Calculated properties

crystal	space group	case	measured	theory	remark	result
orthorhombic Al<sub>2</sub>SiO<sub>5</sub>	Pnnm	at T = 600 K	-	DFT-r2SCAN	-	Λ<sub>median</sub> of heat-carrying phonons 21 nm; median heat-carrier speed 5.0 km s⁻¹; median phonon scattering time for heat-carrying modes 3.5 ps
rhombohedral Sr<sub>2</sub>MnPdO<sub>6</sub>	R-3	-	-	r2SCAN+U	-	mean phonon frequency 304 1/cm; θ<sub>D</sub> (from mean phonon frequency) 583 K; largest phonon DOS gap 43 1/cm; zero-point vibrational energy 56.5 meV atom⁻¹; specific isochoric heat capacity c<sub>v</sub> at T = 298 K 0.471 J/g·K
tetragonal NH<sub>4</sub>K<sub>5</sub>Zn<sub>4</sub>Sn<sub>5</sub>S<sub>17</sub>	I-4m2	-	-	DFT-HSE06	-	electronic contribution to the dielectric constant 3.85; refractive index n 1.96; refractive index anisotropy (Δn) 0.093; R (below E<sub>g</sub>) 0.106; α<sub>el</sub> 104 Å³ per formula unit
tetragonal CuIn<sub>5</sub>Se<sub>8</sub>	P-42m	at T = 300 K	-	r2SCAN+rVV10	-	ω at 50% κ<sub>ph</sub> accumulation 30 1/cm; ω at 90% κ<sub>ph</sub> accumulation 62 1/cm
orthorhombic ordered Cd<sub>0.25</sub>Zn<sub>0.75</sub>O	Pmn2<sub>1</sub>	free holes	-	HSE06 + SOC	-	900 K Seebeck coefficient when doped to 1e+18 carriers per cubic centimeter 791 μV/K; 900 K Seebeck coefficient when doped to 1e+19 carriers per cubic centimeter 593 μV/K; 900 K Seebeck coefficient when doped to 1e+20 carriers per cubic centimeter 396 μV/K; 900 K Seebeck coefficient when doped to 1e+21 carriers per cubic centimeter 208 μV/K
monoclinic BaMg<sub>3</sub>GeN<sub>4</sub>	Cm	-	-	DFT-r2SCAN	-	Raman shift of the strongest line 739 1/cm; percentage share of the strongest Raman line in the spectrum's area 18; Raman scattering efficiency of the most intense mode 210 ×10⁻⁹ per cm per sr; combined scattering efficiency of all Raman-active modes 1200 ×10⁻⁹ per cm per sr; average electronic permittivity ε<sub>el</sub> 5.58
MgCd2ZnTe4	I-4	electrons	-	r2SCAN + SOC	-	600 K Seebeck coefficient when doped to 1e+18 carriers per cubic centimeter -327 μV/K; 600 K Seebeck coefficient when doped to 1e+19 carriers per cubic centimeter -149 μV/K; 600 K Seebeck coefficient when doped to 1e+20 carriers per cubic centimeter -58 μV/K
trigonal AgAsF<sub>6</sub>	P-31c	-	-	DFT-r2SCAN	-	maximum polar-mode LO frequency ω<sub>LO</sub> 729 1/cm
trigonal LaCu<sub>2</sub>InO<sub>4</sub>	P-3m1	-	-	DFT-r2SCAN	-	wavenumber ν̃ of the most intense IR line 306 1/cm; infrared intensity I<sub>IR</sub> of the strongest IR-active phonon 2367 km/mol; sum of IR intensities 3945 km/mol; maximum polar-mode LO frequency ω<sub>LO</sub> 703 1/cm
monoclinic PdS<sub>2</sub>	C2/m	-	PdS2 (Pbca): highest zone-centre phonon 482 cm⁻¹ (film, 10 nm, polarized Raman)	r2SCAN+rVV10	without LO-TO splitting	ω<sub>max</sub>(Γ) 447 1/cm
tetragonal Al<sub>2</sub>S<sub>3</sub>	I4<sub>1</sub>/amd	-	-	DFT-r2SCAN	-	1D u<sub>rms</sub>(Al) at 298 K 0.087 Å; 1D u<sub>rms</sub>(S) at 298 K 0.080 Å
FePd5	Cmmm	-	-	DFT-r2SCAN	-	dω/dP of the highest-frequency phonon 2.9 cm-1/GPa; mode Grüneisen parameter γ of the highest optical phonon 2.47; minimum mode Grüneisen parameter for frequencies at or above 50 cm-1 2.19; bulk modulus (K) 185 GPa